First-principles data

compound	space group	case	theory	result	measured
Sc4AlGaN2	P-6m2	-	optB86b-vdW	E$_f$ -1.3 eV/atom	-
tetragonal tungsten trioxide	P4/ncc	+1.5% axial strain in the [110] direction	GGA-PBEsol	mean atomic volume 14 Å³/atom	unstrained WO3 (P4/ncc): volume 13.74 Å³/atom (diffraction)